Computed values

| Formula | Space group | experiment | Method | Result |
|---|---|---|---|---|
| Al2Y | Fd-3m, no. 227 | formation enthalpy = -160.4 kJ/mol (Calvet calorimetry) | r2SCAN meta-GGA | formation energy -0.6 eV atom⁻¹ |
| SiHMe(N1CCC1)2, 150 °C | - | - | B3LYP-D3(BJ) | reaction energy on oxide -0.73 eV |
| O2TeTh2 | I4/mmm, no. 139 | - | r2SCAN meta-GGA | formation energy -2.9 eV atom⁻¹ |
| MgZn2-type Tc2Y | - | volume = 18.43 Å³/atom (diffraction) | DFT (PBE) | volume per atom 19 Å³/atom |